First-principles data

Ca2Co3Cd [R-3m], spins up-up-down; LDA (VWN); magnetic moment 0.05 μB/atom
Ba2EuSb2 [P-3m1]; r²SCAN; magnetic moment 1.40 μB/atom
delafossite CuFeO2 [R-3m]; MS0; magnetic moment 1.25 μB/atom [lab value: saturation moment per atom 1.25 μB (delafossite, rhombohedral, powder, in a saturating field, 8 K, pulsed-field magnetization)]
LaCrO3 [R-3c]; GGA-PBEsol; magnetic moment 0.00 μB/atom
AgMnS2 [R3m], at the lattice parameters of AgMnSe2; OFR2; magnetic moment 1.00 μB/atom
Fe2Co3Pt2Ni [I-4m2]; r²SCAN; magnetic moment 1.62 μB/atom
MgTaCo2 [Fm-3m]; HSEsol; magnetic moment 0.29 μB/atom
MoO2 [Pa-3]; r2SCAN-L; magnetic moment 0.67 μB/atom
HfTaCoSi2 [I-4m2]; HSE; magnetic moment 0.50 μB/atom
Gd4BiSbC4 [P4/mmm]; BEEF-vdW; magnetic moment 2.77 μB/atom
Co3Pd [P-6m2]; WC; magnetic moment 1.35 μB/atom
TiMo2TaO8 [P-6m2]; HSE; magnetic moment 0.07 μB/atom
MnGa4 [Im-3m], biaxially strained by -1% in the (110) plane; LDA (remark: not the ground state); magnetic moment 0.04 μB/atom
CoCu5Ni2 [I4/mmm]; AM05+SOC; magnetic moment 0.19 μB/atom
Hf2FePb [Cmcm]; GGA-PBEsol; magnetic moment 0.17 μB/atom
CoPt2Cu2 [P-3m1], -1.2% [0001] uniaxial strain; OFR2; magnetic moment 0.44 μB/atom